Simulation summary

Q: What does rVV10 give for LaFBrI (R3m)?
A: The calculated largest Eg near the Fermi energy is 2.688 eV and the calculated gap between the highest occupied and lowest unoccupied levels is 2.688 eV.

Q: What does r²SCAN give for In2Ga5P2As5 (Cm)?
A: The calculated largest Eg near the Fermi energy is 0.879 eV and the calculated gap between the highest occupied and lowest unoccupied levels is 0.879 eV.

Task: estimate the r2SCAN+D4 result for a neutral vacancy on the Ga sublattice in famatinite-type In3GaAs4 (I-42m) (cell size N_atoms = 32).
Answer: calculated largest Eg near the Fermi energy 0.261 eV and calculated gap between the highest occupied and lowest unoccupied levels 0.000 eV
Experiment gives undoped In0.75Ga0.25As (alloy, F-43m) a band gap of 0.57 eV (12 K, band-to-band photoluminescence peak).

Q: What does MN12-SX give for a Mg dopant on a Ni site (site 3 of 3) in Ba6Ni5O15 (R32) (1 out of 5)?
A: The calculated largest Eg near the Fermi energy is 2.957 eV, the calculated gap between the highest occupied and lowest unoccupied levels is 2.957 eV, the net spin magnetisation per cell is 0.000 μB and the maximum site-projected spin moment is 0.000 μB.

Task: estimate the HSEsol result for a Sb dopant on a Sn site (6-fold site) in a sheet of tin sesquioxide (1 out of 12).
Answer: calculated largest Eg near the Fermi energy 1.200 eV, calculated gap between the highest occupied and lowest unoccupied levels 1.003 eV, net spin magnetisation per cell 1 μB and maximum site-projected spin moment 0.186 μB

Q: What does r2SCAN+D3(BJ)-ATM give for a neutral vacancy on the S sublattice (site 1 of 4) in CdZn3S4 (Cm) (cell size N_atoms = 32)?
A: The calculated largest Eg near the Fermi energy is 1.724 eV and the calculated gap between the highest occupied and lowest unoccupied levels is 1.724 eV.
Measurements on Cd0.25Zn0.75S (alloy, P63mc) find a band gap of 3.2 eV (film, optical absorption).

Q: What does HSE06 give for a neutral Fe interstitial in CaFeOSe (Pnma) (cell size N_atoms = 32)?
A: The calculated largest Eg near the Fermi energy is 0.999 eV, the calculated gap between the highest occupied and lowest unoccupied levels is 0.999 eV, the net spin magnetisation per cell is 2 μB and the maximum site-projected spin moment is 3.544 μB.
When CaFeOSe (Pnma) is measured, the optical gap is 1.83 eV (taking the gap as indirect, at room temperature, by optical absorption, on a single crystal).

Q: What does HSE06 give for a Cd dopant on a Hg site (site 4 of 4) in Hg4Zn2Se3Te3 (Pm) (1 out of 8)?
A: The calculated largest Eg near the Fermi energy is 0.241 eV and the calculated gap between the highest occupied and lowest unoccupied levels is 0.241 eV.

Q: What does WC give for Cd substituting for In (site 3 of 3) in In6GaP7 (Imm2) (1 in 12)?
A: The calculated largest Eg near the Fermi energy is 0.429 eV and the calculated gap between the highest occupied and lowest unoccupied levels is 0.000 eV.

Task: estimate the HSE06 result for a neutral vacancy on the N sublattice (site 6 of 6) in Sc3GaAl2N6 (Pm) (cell size N_atoms = 24).
Answer: calculated largest Eg near the Fermi energy 1.320 eV and calculated gap between the highest occupied and lowest unoccupied levels 0.000 eV

Task: estimate the GW (G0W0@r2SCAN) result for rutile titania.
Answer: calculated largest Eg near the Fermi energy 3.280 eV and calculated gap between the highest occupied and lowest unoccupied levels 3.280 eV
Experiment gives TiO2 (P42/mnm) a band gap of 3.05 eV (rutile, crystalline).

Q: What does HSE06 give for a neutral vacancy on the N sublattice (site 7 of 8) in In2GaAl5N8 (Cm) (cell size N_atoms = 32)?
A: The calculated largest Eg near the Fermi energy is 2.386 eV and the calculated gap between the highest occupied and lowest unoccupied levels is 0.000 eV.

Task: estimate the HSE06 result for a neutral I-on-Bi antisite in LaBi2O4I (P4/mmm) (32-atom cell).
Answer: calculated largest Eg near the Fermi energy 2.515 eV and calculated gap between the highest occupied and lowest unoccupied levels 2.515 eV

Task: estimate the GLLB-SC result for CsB2TaO6 (Pmn2_1).
Answer: calculated largest Eg near the Fermi energy 6.213 eV and calculated gap between the highest occupied and lowest unoccupied levels 6.213 eV

Q: What does HSE06 give for a neutral vacancy on the Te sublattice (site 1 of 7) in Mg2Hg5Te7 (Cm) (cell size N_atoms = 42)?
A: The calculated largest Eg near the Fermi energy is 0.439 eV and the calculated gap between the highest occupied and lowest unoccupied levels is 0.439 eV.

Task: estimate the WC result for a neutral Al vacancy (site 2 of 3) in InAl5P6 (C222) (24-atom cell) (remark: doubtful: the cell, or its vacuum, may be too small for this result).
Answer: calculated largest Eg near the Fermi energy 1.046 eV